formula, symmetry, system, theory, result, observed
tetragonal Nb2RuNi intermetallic, P4/mmm, -, PET-OMat-S (machine-learned potential), V/N 15.2 Å³ per atom, -
trigonal Ba3Mg2Cu2Bi4 intermetallic, P-3m1, -, evGW@r2SCAN, theoretical electronic band gap 0.35 eV, -
wurtzite cadmium(II) telluride, P63mc, [0001] axis strained uniaxially by +0.5%, PBEsol, V/N 34.3 Å³ per atom, unstrained CdTe (F-43m): volume 34.01 Å³/atom (diffraction)
rhombohedral Al5P3As2, R3m, -, BEEF-vdW, enthalpy of formation -0.58 eV atom⁻¹, -